Calculations on Cs3RbLi2P2 (Pm, No. 6) with GGA-PBEsol yield a bulk modulus of 16 GPa.

With SevenNet-l3i5 (machine-learned potential), we obtain for TiSiO4 (titanium orthosilicate) (F-43m, No. 216) a bulk modulus of 105 GPa.

With GGA-PBEsol, we obtain for BaZnSi3 (I4mm, No. 107) a bulk modulus of 70 GPa.

Calculations on SrCu2SiS4 (I-42m, No. 121) with HSE06 yield a bulk modulus of 59 GPa.

With GGA-PBEsol, we obtain for TaNb5Mo4Rh2 (I4/mmm, No. 139) a bulk modulus of 235 GPa.

With HSE06, we obtain for BaAu2GaGe (I-4m2, No. 119) a bulk modulus of 62 GPa.

Calculations on Al5P3BiSb (R3m) with SevenNet-0 (machine-learned potential) yield a bulk modulus of 62 GPa.

With GGA-PBEsol, we obtain for NbAu (P4/mmm, No. 123) a bulk modulus of 199 GPa.

With PET-OMat-S (machine-learned potential), we obtain for V2GaC (R3m) a bulk modulus of 162 GPa.

Calculations on MgHgO2 (R-3m, No. 166) with GGA-PBEsol yield a bulk modulus of 103 GPa.

Calculations on Nb3Ta2Mo4 (P-3m1, No. 164) with GGA-PBEsol yield a bulk modulus of 232 GPa.

With MACE-MPA-0 (machine-learned potential), we obtain for Zn4VPN6 (Cm, No. 8) a bulk modulus of 145 GPa.

With GGA-PBEsol, we obtain for LaNiSiN (P4/nmm, No. 129) a bulk modulus of 151 GPa.

When AgInSe2 (chalcopyrite, I-42d) is measured, the bulk modulus is 42 GPa. With GGA-PBEsol, we obtain for CuAu-ordered silver indium diselenide a bulk modulus of 54 GPa.

Calculations on Ag2ZnGeTe4 (I-4, No. 82) with GGA-PBEsol yield a bulk modulus of 49 GPa.

Calculations on SrAlSiP3 (P2_1, No. 4) with PET-OMAD-S (machine-learned potential) yield a bulk modulus of 65 GPa.

With GGA-PBEsol, we obtain for HgAs2 (P-3m1, No. 164) a bulk modulus of 40 GPa.

With GGA-PBEsol, we obtain for A15 Nb3Sb (at p = 2 GPa) a bulk modulus of 197 GPa.

Calculations on SrTeF6 (Fm-3m) with SevenNet-0 (machine-learned potential) yield a bulk modulus of 40 GPa.

With GGA-PBEsol, we obtain for Hg4Se3Te (P3m1) a bulk modulus of 48 GPa.

Calculations on InB2P3 (P3m1, No. 156) with SevenNet-0 (machine-learned potential) (remark: doubtful: the cell is unstable against strain in DFT) yield a bulk modulus of 77 GPa.

Calculations on Ga4P2AsSb (P3m1, No. 156) with GGA-PBEsol yield a bulk modulus of 68 GPa.

Calculations on CaNbNO2 (P4mm, No. 99) with MACE-MPA-0 (machine-learned potential) yield a bulk modulus of 102 GPa.

With PET-OMAD-S (machine-learned potential), we obtain for KIrS2 (R3m, No. 160) a bulk modulus of 74 GPa.

With GGA-PBEsol, we obtain for Sr2AgAl (Fm-3m) a bulk modulus of 33 GPa.

Calculations on Sn2Si3C4Ge (P3m1, No. 156) with HSE06 yield a bulk modulus of 143 GPa.

Calculations on MgNiCuZn (F-43m) with PET-OMat-S (machine-learned potential) yield a bulk modulus of 102 GPa.

As measured, CaSO4 (Cmcm) has a bulk modulus of 54.9 GPa (295 K, Voigt-Reuss-Hill average of measured elastic constants). Calculations on CaSO4 (calcium sulphate) (Cmcm, No. 63) with GGA-PBEsol yield a bulk modulus of 47 GPa.

Calculations on Ga2Te3 (digallium tritelluride) (Cc, No. 9) with GGA-PBEsol yield a bulk modulus of 27 GPa.

With GGA-PBEsol, we obtain for LaSiAl3 (I4mm, No. 107) a bulk modulus of 81 GPa.

With HSE06, we obtain for HfTiIr6 (Fm-3m, No. 225) a bulk modulus of 320 GPa.

With GGA-PBEsol, we obtain for Cs2Au2TiS4 (C222, No. 21) a bulk modulus of 33 GPa.